Calculated properties

When Li4Fe3CoO8 (lithium iron cobalt oxide) (space group No. 166) (+1% uniaxial strain parallel to [0001]) is calculated with GGA-PBEsol, the spin polarisation near the Fermi level is 1.20 % and the largest spin moment on one atom is 3.588 μB.
We ran GGA-PBEsol on Li6CoAs2 (lithium cobalt arsenide) (space group No. 189) and found that its spin polarisation near the Fermi level is -43.71 % and its largest spin moment on one atom is 1.179 μB.
When YScFe2O6 (yttrium scandium iron oxide) (space group No. 164) is calculated with GGA-PBE, the spin polarisation near the Fermi level is 22.18 %.
We ran GGA-PBE on BaSrTiRuO6 (space group No. 99) (remark: doubtful) and found that its spin polarisation near the Fermi level is 9.53 % and its largest spin moment on one atom is 0.216 μB.
We ran LDA on HfVO4 (hafnium vanadium oxide) (space group No. 26) (uniaxial [001] strain of +1%, laterally clamped) (remark: doubtful) and found that its spin polarisation near the Fermi level is 48.84 %.
We ran GGA-PBE on LaMn2Si2 (lanthanum manganese silicide) (space group No. 139) (+1.5% uniaxial strain parallel to [110]) and found that its spin polarisation near the Fermi level is -18.10 %, its largest spin moment on one atom is 1.943 μB, its energy relative to the unstrained cell is 2.244 meV/atom and its uniaxial stress, positive in tension is 2.814 GPa. Experimentally, unstrained LaMn2Si2 (I4/mmm) has an ordered moment of 2.74 μB (for Mn, 4.2 K, neutron powder diffraction).
We ran GGA-PBE on Ba2SiVS6 (space group No. 164) (using the Ba2TiVS6 cell parameters) (remark: doubtful) and found that its spin polarisation near the Fermi level is 97.71 % and its largest spin moment on one atom is 1.062 μB.
We ran GGA-PBE on Fe3NiN (space group Pm-3m) (at 6 GPa) and found that its spin polarisation near the Fermi level is -41.10 % and its largest spin moment on one atom is 1.863 μB.
We ran GGA-PBEsol on Fe5Co2MnPtNi (space group No. 6) and found that its spin polarisation near the Fermi level is -24.14 % and its largest spin moment on one atom is 2.780 μB.
We ran GGA-PBEsol on Ce2CuS4 (cerium copper sulfide) (space group No. 139) and found that its spin polarisation near the Fermi level is 94.41 % and its largest spin moment on one atom is 0.768 μB.
When CrCuTe2 (chromium copper telluride) (space group No. 123) is calculated with GGA-PBEsol, the spin polarisation near the Fermi level is 40.47 % and the largest spin moment on one atom is 3.425 μB.
When VMoSe5 (vanadium molybdenum selenide) (space group No. 6) (P = 2.5 GPa) is calculated with GGA-PBE, the spin polarisation near the Fermi level is 14.95 % and the largest spin moment on one atom is 1.041 μB.
We ran LDA on cubic monostrontium ruthenate (space group No. 221) and found that its spin polarisation near the Fermi level is 8.52 %, its largest spin moment on one atom is 0.510 μB and its energy relative to the I4/mcm structure is 23.35 meV/atom. When SrRuO3 (perovskite, Pnma) is measured, the ordered moment is 1.4 μB (for Ru, neutron diffraction).
We ran WC on a sheet of VS2 (on the lattice of VSe2) and found that its spin polarisation near the Fermi level is 3.81 %.
We ran GGA-PBE on CdCo2O3 (cadmium cobalt oxide) (space group No. 119) (remark: not the ground state) and found that its spin polarisation near the Fermi level is -83.14 % and its largest spin moment on one atom is 2.526 μB.
We ran GGA-PBEsol on V3PdHg8 (space group P4/mmm) (on the lattice of V3PdZn8) and found that its spin polarisation near the Fermi level is 5.48 % and its largest spin moment on one atom is 1.550 μB.
When a freestanding sheet of Zr2VTiSe8 (zirconium vanadium titanium selenide) is calculated with GGA-PBE, the spin polarisation near the Fermi level is 64.86 % and the largest spin moment on one atom is 1.089 μB.
When the Mn-Fe-Ga compound Mn3Fe3Ga2 (space group No. 38) (-1.5% equibiaxial strain in (010)) is calculated with GGA-PBEsol, the spin polarisation near the Fermi level is 12.71 %, the largest spin moment on one atom is 2.036 μB and the mean in-plane stress, positive in tension is -1.555 GPa.
We ran GGA-PBE on Pb2LaIrO6 (lead lanthanum iridium oxide) (space group No. 148) and found that its spin polarisation near the Fermi level is -22.20 %.
We ran LDA on B20 manganese silicide (space group No. 198) (-0.8% uniaxial strain parallel to [111]) and found that its spin polarisation near the Fermi level is -6.29 %, its largest spin moment on one atom is 0.578 μB, its energy relative to the unstrained cell is 0.936 meV/atom and its uniaxial stress, positive in tension is -3.150 GPa. When unstrained MnSi (cubic B20, P213) is measured, the ordered moment is 0.4 μB (for Mn, 0 K).
We ran GGA-PBE on a freestanding sheet of VPBr (-1% in-plane biaxial strain) (remark: doubtful) and found that its spin polarisation near the Fermi level is -31.59 %.
We ran GGA-PBEsol on the V-Mn-Fe compound VMnFe4 (space group No. 187) (remark: doubtful) and found that its spin polarisation near the Fermi level is 0.64 % and its largest spin moment on one atom is 2.742 μB.
When YCoS3 (yttrium cobalt sulfide) (space group No. 221) is calculated with r²SCAN (remark: doubtful), the spin polarisation near the Fermi level is -57.54 % and the largest spin moment on one atom is 1.245 μB.
We ran GGA-PBEsol on CuV2S4 (space group Fd-3m) (-3% biaxial strain in the (110) plane, other dimensions held) (remark: doubtful) and found that its spin polarisation near the Fermi level is 6.76 %, its largest spin moment on one atom is 0.878 μB, its energy relative to the unstrained cell is 2.767 meV/atom and its mean in-plane stress, positive in tension is -6.257 GPa.